Computed values

With PBEsol, we obtain for Hf3IrAu2Al3 (P-62m, no. 189) a density of states within about 0.2 eV of the Fermi level of 0.496 states/eV per atom. Calculations on Sc2In2GaN5 (R3m) (at 5 GPa) with PET-OMat-S (machine-learned potential) yield a volume of 11.5 Å³ per atom. Calculations on Sc3FeGa3Ge2 (P-62m, no. 189) (-2% biaxial strain in the (10-10) plane) with r²SCAN yield a density of states within about 0.2 eV of the Fermi level of 0.234 states/eV per atom, an energy relative to the unstrained cell of 9.983 meV/atom and a mean in-plane stress, positive in tension of -4.766 GPa. Calculations on molybdenum digermanide (P6222, no. 180) (+1.5% biaxial strain in the (0001) plane) with r²SCAN0 yield an energy relative to the unstrained cell of 7.281 meV/atom and a mean in-plane stress, positive in tension of 5.156 GPa. With PET-OMat-S (machine-learned potential), we obtain for NiAgAs (F-43m, no. 216) a longitudinal speed of sound in a polycrystal of 3.838 km/s, a transverse speed of sound in a polycrystal of 0.987 km/s and an elastic Debye temperature of 131.1 K. Calculations on SnPtO4 (I41md) with MACE-MPA-0 (machine-learned potential) yield a volume of 12.0 Å³ per atom. Calculations on Mo2V2STe7 (P3m1) with r²SCAN+D3(BJ) yield a magnetic moment of 0.17 μB per atom. Calculations on Mg2ZnBN3 (P63/mmc, no. 194) with B1WC yield a computed band gap of 2.06 eV. With PBEsol+D3, we obtain for Hg2SSe (R3m, no. 160) (R3m order with 50% unlike pairs) a computed band gap of 0.00 eV. Calculations on C7H3ClN2O2 (P-1) (+0.75% biaxial strain in the (001) plane) with DD-RSH-CAM yield a computed band gap of 5.78 eV. With PBEsol, we obtain for defect chalcopyrite manganese gallium selenide (-0.5% uniaxial strain along [001]) a volume of 24.2 Å³ per atom. In the lab, unstrained MnGa2Se4 (I-4) shows a volume of 24.76 Å³/atom (diffraction). Calculations on Zr3Ge4 (Cmcm, no. 63) (-1% biaxial strain in the (100) plane) with PBEsol yield a volume of 18.1 Å³ per atom. Calculations on ReMoPAs3 (Cm, no. 8) with MACE-MPA-0 (machine-learned potential) yield a formation energy of -0.21 eV per atom. With r²SCAN, we obtain for Mn4Co3Pt (P4/mmm, no. 123) (on the lattice of Mn4Co3Ni) a density of states within about 0.2 eV of the Fermi level of 0.613 states/eV per atom, a spin polarisation near the Fermi level of 89.47 %, a largest spin moment on one atom of 3.509 μB and an orbital moment of the most magnetic element of 0.011 μB. With PBEsol, we obtain for Sr2CuPd3P4 (P-4m2, no. 115) (-1.5% biaxial strain in the (001) plane) (remark: doubtful) a density of states within about 0.2 eV of the Fermi level of 0.321 states/eV per atom and an energy relative to the unstrained cell of 3.962 meV/atom. Calculations on In5GaSb6 (P3m1) (at 6 GPa) with PBEsol yield a volume of 30.0 Å³ per atom.